DFT results

TaMo3S4Se4 in P3m1, (0001)-plane biaxial strain: +1%
functional: rev-vdW-DF2
relative change in the (0001) interplanar spacing: -0.406 %

FeNiB in Ima2, +3.6% biaxial strain in the (001) plane
functional: TPSS
D(E) averaged from about 0.2 eV below to about 0.2 eV above EF: 0.569 states/eV per atom
spin polarisation in the vicinity of the Fermi level: -37.70 %
max. atomic spin moment ms: 2.209 μ_B

Zn2In2O5 in P63/mmc
functional: HSE06@PBE
theoretical lowest direct bandgap: 2.541 eV

orthorhombic TiNiSi in Pnma, +1% biaxial strain in the (001) plane
functional: LDA
D(E) averaged from about 0.4 eV below to about 0.4 eV above EF: 0.522 states/eV per atom
strain energy Es: 2.844 meV/atom
average in-plane stress (tensile positive): 3.504 GPa

ScTaB2 in Pmn21, (010)-plane biaxial strain: +1.5%
functional: PET-OMat-S (machine-learned potential)
atomic volume: 12 Å^3/atom

ordered In0.5Al0.5Sb in P-4m2
functional: GGA-PBE
theoretical band-gap energy: 0.3 eV

Nb2TiWO8 in Cm
functional: GGA-PBEsol
D(E) averaged from about 0.4 eV below to about 0.4 eV above EF: 0.317 states/eV per atom

tantalum dioxyfluoride (TaO2F) in P42/mmc, at 1.5 GPa
functional: HSE06@PBE
theoretical lowest direct bandgap: 4.373 eV
experimental value: TaO2F (Pm-3m) at ambient pressure: optical gap = 4.1 eV (powder, diffuse reflectance)

bismuth oxybromide (BiOBr) in Pnma, (001)-plane biaxial strain: +1.5%
functional: GGA-PBEsol
atomic volume: 22 Å^3/atom
experimental value: unstrained BiOBr (P4/nmm): volume = 20.64 Å³/atom (diffraction)

ordered SnSi1.5Ge0.5C2 in R3m, (0001)-plane biaxial strain: +1%
functional: GGA-PBEsol
cell parameter a: 3.451 angstrom
c-axis length: 42.55 angstrom
calculated density: 5.022 g/cm³
mean distance to the closest neighbouring atom: 1.999 angstrom
shortest Ge–neighbor distance in the first coordination shell: 2.268 angstrom
maximum distance from Ge to its first-shell neighbors: 2.268 angstrom

Hf2Cr3CN4 in R-3m, on the lattice of Hf2Ti3CN4
functional: GGA-PBEsol
net magnetic moment μ: 0.8 μB/atom

SnSTe in P3m1
functional: rVV10
formation enthalpy: -0.2 eV/atom